With r2SCAN+rVV10, we obtain for Cu(BF4)F2 (space group C2/m) a G-modulus of 18 GPa and an elastic modulus (E) of 46 GPa.
With DFT-r2SCAN, we obtain for TiTeO₅ (space group P2₁/c, no. 14) a G-modulus of 84 GPa and an elastic modulus (E) of 209 GPa.
With DFT-PBEsol, we obtain for Ba₅Zr₄O₁₂ (space group I4/mmm, no. 139) a G-modulus of 68 GPa and an elastic modulus (E) of 172 GPa.
With DFT-r2SCAN, we obtain for Rb2MgAu9 (space group Pmm2) a G-modulus of 21 GPa and an elastic modulus (E) of 59 GPa.
With r2SCAN+rVV10, we obtain for ZnAl₆As₄Se₄ (space group F4̄3m, no. 216) a G-modulus of 36 GPa and an elastic modulus (E) of 92 GPa.
Calculations on Cs₂Mg₃S₄ (space group Ibam, no. 72) with r2SCAN+rVV10 yield a G-modulus of 17 GPa and an elastic modulus (E) of 42 GPa.
With DFT-r2SCAN, we obtain for Fe₂CoGe (space group Cmcm, no. 63) a G-modulus of 51 GPa and an elastic modulus (E) of 137 GPa.
Calculations on layered LiTiO₂ with DFT-r2SCAN yield a G-modulus of 80 GPa and an elastic modulus (E) of 200 GPa.
With r2SCAN+rVV10, we obtain for BaAc₂SbTe₂ (space group P3̄m1, no. 164) a G-modulus of 25 GPa and an elastic modulus (E) of 65 GPa.
Calculations on Li₆Ba₈Mg₂NF₂₃ (space group Immm, no. 71) with DFT-r2SCAN yield a G-modulus of 48 GPa and an elastic modulus (E) of 119 GPa.
Calculations on ZrAl₈C₇ (space group R3̄m, no. 166) with DFT-r2SCAN yield a G-modulus of 131 GPa and an elastic modulus (E) of 315 GPa.
With r2SCAN+rVV10, we obtain for LiCoGa2 (space group Fm-3m) a G-modulus of 58 GPa and an elastic modulus (E) of 149 GPa.
With DFT-r2SCAN, we obtain for Re₂Au₄Al₂Si (space group I4/mmm, no. 139) a G-modulus of 53 GPa and an elastic modulus (E) of 146 GPa.
Calculations on AlGe₁₄Si (space group R3m, no. 160) with DFT-r2SCAN yield a G-modulus of 41 GPa and an elastic modulus (E) of 103 GPa.
With DFT-r2SCAN, we obtain for CaYSc4O8 (space group Pmn21) a G-modulus of 91 GPa and an elastic modulus (E) of 231 GPa.
With DFT-r2SCAN, we obtain for SrZn₂(AsO₄)₂ (space group P2₁/c, no. 14) a G-modulus of 21 GPa and an elastic modulus (E) of 56 GPa.
With DFT-r2SCAN, we obtain for Sr₃YAlNb₄SiO₁₄ (space group P2₁, no. 4) a G-modulus of 51 GPa and an elastic modulus (E) of 134 GPa.
Calculations on Ba₈Sc₃HfTa₄O₂₄ (space group Pm3̄m, no. 221) with DFT-r2SCAN yield a G-modulus of 101 GPa and an elastic modulus (E) of 253 GPa.
Calculations on LiCu2MgAlTe4 (space group Pnma) with DFT-r2SCAN yield a G-modulus of 21 GPa and an elastic modulus (E) of 53 GPa.
Calculations on SrCa₂GeI₂ (space group C2/m, no. 12) with r2SCAN+rVV10 yield a G-modulus of 15 GPa and an elastic modulus (E) of 38 GPa.
With DFT-r2SCAN, we obtain for Co (space group Fm-3m) a G-modulus of 108 GPa and an elastic modulus (E) of 276 GPa. In experiments on Co (Fm-3m), the Young's modulus is 199.7 GPa (β (fcc), 298 K). In experiments on Co (P63/mmc), the shear modulus is 74.82 GPa (polycrystal, 298 K).
With DFT-r2SCAN, we obtain for Tl2InCr2HfSe8 (space group C2/m) a G-modulus of 13 GPa and an elastic modulus (E) of 34 GPa.
With DFT-r2SCAN, we obtain for Mg₅Ta₃N₈ (space group R3̄m, no. 166) a G-modulus of 157 GPa and an elastic modulus (E) of 378 GPa.
Calculations on AgPaO3 (space group Pnma) with DFT-r2SCAN yield a G-modulus of 37 GPa and an elastic modulus (E) of 101 GPa.
With DFT-r2SCAN, we obtain for Ba₃Ca₄H₁₂BrCl (space group P6̄, no. 174) a G-modulus of 25 GPa and an elastic modulus (E) of 61 GPa.
With r2SCAN+U, we obtain for NaCa₃CeV₃O₁₃ (space group P1̄, no. 2) a G-modulus of 33 GPa and an elastic modulus (E) of 86 GPa.
With DFT-r2SCAN, we obtain for BaLa₂Co₅NiSi₆ (space group I4̄m2, no. 119) a G-modulus of 59 GPa and an elastic modulus (E) of 145 GPa.
With DFT-PBEsol, we obtain for ScNbN₂ (space group R3̄m, no. 166) a G-modulus of 165 GPa and an elastic modulus (E) of 413 GPa.
Calculations on K₃Cu₂Au₁₁ (space group P2₁/m, no. 11) with DFT-r2SCAN yield a G-modulus of 23 GPa and an elastic modulus (E) of 63 GPa.
With DFT-r2SCAN, we obtain for Ba₄Ta₂Se₉ (space group C2/c, no. 15) a G-modulus of 15 GPa and an elastic modulus (E) of 39 GPa.
Calculations on MgO (space group Fm-3m) with DFT-r2SCAN yield a G-modulus of 135 GPa and an elastic modulus (E) of 319 GPa. Experiment gives MgO (Fm-3m) a shear modulus of 130.3 GPa (rock salt, single crystal, 300 K, Brillouin light scattering with XRD) and a Young's modulus of 310 GPa (ceramic, typical value).
With r2SCAN+rVV10, we obtain for BaO (space group F4̄3m, no. 216) a G-modulus of 8 GPa and an elastic modulus (E) of 22 GPa. When BaO (rock salt, Fm-3m) is measured, the shear modulus is 35.55 GPa (single crystal, 298 K, Hill average from single-crystal constants, ultrasonic pulse).